r2SCAN gives ceria (ceric oxide) a static relative permittivity of 28.5. Measurements on it find a static permittivity of 21.2.
PBE+D3(BJ) predicts that ordered AlTe0.5Se0.5 (R3m) has a static relative permittivity of 9.5.
PBE gives vacancy-ordered double perovskite caesium hexachloroplumbate(IV) (Fm-3m) (at a pressure of 1.5 GPa) (remark: doubtful) a static relative permittivity of 6.1.
PBE predicts that PbFCl-type BaFI (ε_[110] = -0.75%, uniaxial) has a static relative permittivity of 10.0. As measured, unstrained BaFI (P4/nmm) has a static permittivity of 8.8.
r2SCAN predicts that SnZr3O8 (Immm) has a static relative permittivity of 28.1.
PBE predicts that Mg3SSeTe (P3m1) has a static relative permittivity of 7.6.
PBE predicts that K2NaAlF6 (Fm-3m) (+0.75% biaxial strain in the (111) plane) has a static relative permittivity of 7.6.
LDA gives antifluorite dipotassium selenide a static relative permittivity of 5.8.
PBE gives ordered ZnS0.5Se0.5 (P3m1) ((0001) in-plane biaxial strain of -0.5%) a static relative permittivity of 9.8.
PBEsol predicts that sinoite (disilicon dinitride oxide) ((001) in-plane biaxial strain of -1%) has a static relative permittivity of 6.2. In experiments on unstrained Si2N2O (orthorhombic, Cmc21), the static permittivity is 6.1 (ceramic, sintered with Li2O additive).
PBE predicts that Li4PH (I41/a) has a static relative permittivity of 16.1.
PBE gives colquiriite lithium calcium aluminium fluoride a static relative permittivity of 6.8.
LDA gives cubic perovskite AgMgF3 (Pm-3m) a static relative permittivity of 22.6.
PBE predicts that AlGa2PAs2 (I-4m2) (remark: doubtful) has a static relative permittivity of 13.8.
PBEsol gives HgAs2O6 (P-31m) (+0.75% biaxial strain in the (0001) plane) a static relative permittivity of 13.8.
PBEsol gives ordered Mg0.5Zn0.5O (P3m1) a static relative permittivity of 7.6.
PBE gives Ca2TiSnO6 (Pmm2) a static relative permittivity of 63.7.
PBEsol predicts that ordered Ba0.5Sr0.5TiO3 (R3m) (+2% biaxial strain in (0001), no Poisson relaxation) (remark: doubtful) has a static relative permittivity of 79.6. Measurements on unstrained Ba0.5Sr0.5TiO3 (alloy, Pm-3m) find a static permittivity of 1994 (ceramic, 298 K, at 100 MHz).
PBE gives zincblende aluminium nitride (at a pressure of 3 GPa) a static relative permittivity of 8.4. Experimentally, AlN (F-43m) has a static permittivity of 8.07 (film, from the ellipsometric dielectric function).
LDA predicts that antifluorite K2O (Fm-3m) has a static relative permittivity of 7.8. Experiment gives K2O (Fm-3m) a static permittivity of 16 (at 450 MHz).
PBEsol predicts that A-type lanthanum sesquioxide ((11-20) in-plane biaxial strain of -3%) has a static relative permittivity of 24.4. Experiment gives unstrained La2O3 (P-3m1) a static permittivity of 30 (approximate).
PBE+D3(BJ) predicts that demicheleite-(Cl) (bismuth thiochloride) (Pnma) ((001) in-plane biaxial strain of +3%) has a static relative permittivity of 43.6.
PBE predicts that WTeO6 (R-3) (+3% biaxial strain in (0001), no Poisson relaxation) has a static relative permittivity of 38.0.
PBE+D3(BJ) predicts that WSSe (P-3m1) (ε_[11-20] = -1.5%, uniaxial) has a static relative permittivity of 12.5.